Simulation summary

As measured, unstrained SiC (2H wurtzite, P63mc) has a density of 3.2 g/cm³ (single crystal, X-ray density, X-ray diffraction). As measured, unstrained SiC (2H, P63mc) has a = 3.081, c = 5.037 Å (300 K). 2H-silicon carbide (biaxial ε_∥ = +0.75%, (0001) plane) was studied in DFT (PBEsol), where its a-axis length equals 3.099 angstrom, its c equals 5.039 angstrom, its crystal density equals 3.178 g/cc, its mean NN distance equals 1.894 angstrom, its shortest C–X distance (X in the first shell) equals 1.894 angstrom and its maximum first-shell C–neighbour separation r_max equals 1.899 angstrom.

Within DFT (PBEsol), NbMoCo4 [F-43m] (+2% uniaxial strain along [111]) is found to have an a-axis length of 6.602 angstrom, a crystal density of 9.804 g/cc, a mean NN distance of 2.447 angstrom, a shortest Nb–X distance (X in the first shell) of 2.711 angstrom, a maximum first-shell Nb–neighbour separation r_max of 2.864 angstrom and a ⟨ε_⊥⟩ of -0.535 %.

In the lab, BaCdAsF (P4/nmm) shows a = 4.401 Å (powder). Within DFT (r2SCAN), BaCdAsF [#129] is found to have an a-axis length of 4.427 angstrom, a crystal density of 6.083 g/cc and a mean NN distance of 2.721 angstrom.

Within DFT (PBEsol), HfZrC2 [P4/nmm] is found to have an a-axis length of 3.280 angstrom, a c of 9.276 angstrom, a crystal density of 9.776 g/cc and a mean NN distance of 2.303 angstrom.

Within DFT (PBEsol), In3GaN4 [#156] is found to have an a-axis length of 3.448 angstrom, a c of 11.24 angstrom, a crystal density of 6.747 g/cc and a mean NN distance of 2.072 angstrom.

Within DFT (PBE), HoMn4As2 [#136] is found to have an a-axis length of 7.348 angstrom and a c of 3.821 angstrom.

PtPdSi2 [#26] (biaxial ε_∥ = +3.6%, (010) plane) was studied in DFT (r2SCAN), where its a-axis length equals 3.671 angstrom, its unit-cell parameter b equals 5.848 angstrom, its c equals 5.783 angstrom, its crystal density equals 9.567 g/cc, its mean NN distance equals 2.436 angstrom and its shortest Si–X distance (X in the first shell) equals 2.415 angstrom.

Within DFT (PBE), ZrHfO4 [#115] (biaxial ε_∥ = +2%, (001) plane) is found to have an a-axis length of 3.684 angstrom, a c of 5.223 angstrom, a crystal density of 7.817 g/cc, a mean NN distance of 2.095 angstrom, a shortest Zr–X distance (X in the first shell) of 2.098 angstrom and a maximum first-shell Zr–neighbour separation r_max of 2.098 angstrom.

RuCo [#156] (uniaxial [0001] strain of +0.8%) was studied in DFT (PBEsol), where its a-axis length equals 2.612 angstrom, its c equals 20.30 angstrom, its crystal density equals 11.08 g/cc, its mean NN distance equals 2.500 angstrom, its shortest Co–X distance (X in the first shell) equals 2.431 angstrom and its maximum first-shell Co–neighbour separation r_max equals 2.612 angstrom.

Experiment gives ReO3 (Pm-3m) a = 3.748 Å (D0_9). cubic rhenium trioxide [#221] was studied in DFT (PBEsol) (remark: doubtful), where its a-axis length equals 3.768 angstrom.

When TiCu (amorphous) at ambient pressure is measured, the density is 6.25 g/cm³. Within DFT (r2SCAN), TiCu [P-6m2] (at 1.5 GPa) is found to have an a-axis length of 2.679 angstrom, a c of 4.512 angstrom, a crystal density of 6.598 g/cc, a mean NN distance of 2.679 angstrom, a shortest Ti–X distance (X in the first shell) of 2.679 angstrom and a maximum first-shell Ti–neighbour separation r_max of 2.735 angstrom.

Within DFT (PBE), GaTaSi2 [#160] (at 8 GPa) is found to have an a-axis length of 3.573 angstrom, a c of 17.62 angstrom, a crystal density of 7.847 g/cc, a mean NN distance of 2.486 angstrom and a mean Ga-site bond distance (CN = 6) of 2.532 angstrom.

Within DFT (PBEsol), WTeMo2O12 [#8] (biaxial ε_∥ = -1%, (001) plane) is found to have an a-axis length of 10.59 angstrom, a unit-cell parameter b of 10.58 angstrom, a c of 3.889 angstrom, a crystal density of 5.299 g/cc, a mean NN distance of 1.811 angstrom and a shortest W–X distance (X in the first shell) of 1.780 angstrom.

Within DFT (PBEsol), In2GaSbAs2 [P3m1] (+0.8% uniaxial strain along [0001]) is found to have an a-axis length of 4.300 angstrom, a c of 10.72 angstrom, a crystal density of 5.525 g/cc, a mean NN distance of 2.620 angstrom, a shortest As–X distance (X in the first shell) of 2.582 angstrom and a maximum first-shell As–neighbour separation r_max of 2.657 angstrom.

InAlSb2 [#8] (uniaxial [010] strain of -1%) was studied in DFT (PBEsol), where its a-axis length equals 22.27 angstrom, its unit-cell parameter b equals 4.048 angstrom, its c equals 7.099 angstrom, its crystal density equals 6.335 g/cc, its mean NN distance equals 2.877 angstrom and its shortest Sb–X distance (X in the first shell) equals 2.815 angstrom.

Within DFT (PBE), CuTlO2 [#123] (P = 12 GPa, initial space group P4mm) is found to have an a-axis length of 3.910 angstrom, a c of 3.181 angstrom, a crystal density of 10.24 g/cc, a mean NN distance of 2.096 angstrom and a smallest separation between any copper atom and another atom of 1.955 angstrom.

Within DFT (PBEsol), MgZnSiO4 [#74] (uniaxial [001] strain of +1.2%) is found to have an a-axis length of 5.686 angstrom, a unit-cell parameter b of 5.761 angstrom, a c of 8.210 angstrom, a crystal density of 4.489 g/cc, a mean NN distance of 1.787 angstrom and a shortest O–X distance (X in the first shell) of 1.669 angstrom.

CuAlCl4 [P2/m] was studied in PBE+D3(BJ), where its a-axis length equals 5.767 angstrom, its unit-cell parameter b equals 3.463 angstrom, its c equals 6.250 angstrom, its crystal density equals 3.092 g/cc, its mean NN distance equals 2.349 angstrom and its β (conventional cell) equals 91.93 degrees.

Experimentally, unstrained CoSi2 (CaF2 type (C1), Fm-3m) has a = 5.367 Å (X-ray diffraction). Experimentally, unstrained CoSi2 (cubic, Fm-3m) has a density of 4.94 g/cm³ (theoretical density). Within DFT (PBEsol), fluorite-type CoSi2 [Fm-3m] (-2% uniaxial strain along [111]) is found to have an a-axis length of 5.298 angstrom, a crystal density of 5.144 g/cc, a mean NN distance of 2.277 angstrom, a shortest Si–X distance (X in the first shell) of 2.277 angstrom, a maximum first-shell Si–neighbour separation r_max of 2.300 angstrom and a ⟨ε_⊥⟩ of 0.558 %.

GaAlAs2 [#156] was studied in DFT (PBE), where its a-axis length equals 4.049 angstrom, its c equals 6.661 angstrom, its crystal density equals 4.330 g/cc and its mean NN distance equals 2.482 angstrom.

Hf2WMo3N6 [#156] was studied in DFT (r2SCAN), where its a-axis length equals 2.913 angstrom, its c equals 17.28 angstrom, its crystal density equals 11.94 g/cc, its mean NN distance equals 2.201 angstrom, its shortest N–X distance (X in the first shell) equals 2.175 angstrom and its maximum first-shell N–neighbour separation r_max equals 2.266 angstrom.

Experimentally, Rh5B4 (hexagonal, P63/mmc) at ambient pressure has a = 3.306, c = 20.394 Å and a density of 9.6 g/cm³ (theoretical density). Rh5B4 [#194] (at 4 GPa) was studied in DFT (PBEsol), where its a-axis length equals 3.308 angstrom, its c equals 20.00 angstrom, its crystal density equals 9.774 g/cc, its mean NN distance equals 2.114 angstrom, its shortest B–X distance (X in the first shell) equals 2.063 angstrom and its maximum first-shell B–neighbour separation r_max equals 2.270 angstrom.

In the lab, Sb2Te3 (Bi2Te3 type, R-3m) at ambient pressure shows a = 4.26, c = 30.5 Å. In the lab, Sb2Te3 (R-3m) at ambient pressure shows a density of 6.29 g/cm³ (solid at its melting point). Within PBE+D3(BJ), Sb2Te3 (antimony telluride) [#166] (at 6 GPa) is found to have an a-axis length of 4.088 angstrom, a c of 29.06 angstrom, a crystal density of 7.421 g/cc, a mean NN distance of 2.962 angstrom, a shortest Te–X distance (X in the first shell) of 2.939 angstrom and a maximum first-shell Te–neighbour separation r_max of 3.054 angstrom.

HfSn2GeO8 [#35] was studied in DFT (LDA), where its a-axis length equals 6.578 angstrom, its unit-cell parameter b equals 6.610 angstrom, its c equals 6.229 angstrom, its crystal density equals 7.560 g/cc, its mean NN distance equals 1.957 angstrom and its shortest Ge–X distance (X in the first shell) equals 1.900 angstrom.

Experiment gives unstrained HfTiO4 (Pbcn) a density of 7.21 g/cm³. HfTiO4 (hafnium titanate) [#12] (biaxial ε_∥ = +1%, (010) plane) was studied in DFT (PBE), where its a-axis length equals 11.10 angstrom, its unit-cell parameter b equals 3.926 angstrom, its c equals 7.800 angstrom, its crystal density equals 6.056 g/cc, its mean NN distance equals 1.964 angstrom and its shortest O–X distance (X in the first shell) equals 1.887 angstrom.

Within DFT (PBEsol), InBiS2 [P-6m2] (at 3 GPa) is found to have an a-axis length of 3.673 angstrom, a c of 8.733 angstrom, a crystal density of 6.313 g/cc, a mean NN distance of 2.635 angstrom, a shortest Bi–X distance (X in the first shell) of 2.765 angstrom and a maximum first-shell Bi–neighbour separation r_max of 2.765 angstrom.

Rb3Cl2Br [#187] (uniaxial [0001] strain of +1.2%) was studied in DFT (PBE), where its a-axis length equals 4.654 angstrom, its c equals 12.67 angstrom, its crystal density equals 2.847 g/cc, its mean NN distance equals 3.397 angstrom, its shortest Br–X distance (X in the first shell) equals 3.476 angstrom and its maximum first-shell Br–neighbour separation r_max equals 3.476 angstrom.

Within DFT (PBEsol), LaTi2BiO6 [Cm] is found to have an a-axis length of 5.723 angstrom, a unit-cell parameter b of 5.419 angstrom, a c of 7.864 angstrom, a crystal density of 7.390 g/cc, a mean NN distance of 2.064 angstrom and a β (conventional cell) of 96.17 degrees.

SnHfO3 [#148] (biaxial ε_∥ = -1.5%, (0001) plane) was studied in rev-vdW-DF2, where its a-axis length equals 5.332 angstrom, its c equals 20.75 angstrom, its crystal density equals 6.733 g/cc, its mean NN distance equals 2.091 angstrom, its shortest O–X distance (X in the first shell) equals 2.072 angstrom and its maximum first-shell O–neighbour separation r_max equals 2.165 angstrom.

Within PBE+D3(BJ), In3GaSe4 [P3m1] (-1% uniaxial strain along [0001]) is found to have an a-axis length of 3.968 angstrom, a c of 16.43 angstrom, a crystal density of 5.410 g/cc, a mean NN distance of 2.615 angstrom, a shortest Ga–X distance (X in the first shell) of 2.539 angstrom and a maximum first-shell Ga–neighbour separation r_max of 2.622 angstrom.

Within DFT (PBE), HfZr5N6 [#12] (uniaxial [001] strain of +1.5%) is found to have an a-axis length of 5.587 angstrom, a unit-cell parameter b of 9.687 angstrom, a c of 5.689 angstrom, a crystal density of 8.229 g/cc, a mean NN distance of 2.278 angstrom and a shortest N–X distance (X in the first shell) of 2.264 angstrom.

Within DFT (PBE), W3Ag [#10] (biaxial ε_∥ = +3%, (010) plane) is found to have an a-axis length of 5.514 angstrom, a unit-cell parameter b of 4.378 angstrom, a c of 5.775 angstrom, a crystal density of 16.13 g/cc, a mean NN distance of 2.719 angstrom and a shortest W–X distance (X in the first shell) of 2.673 angstrom.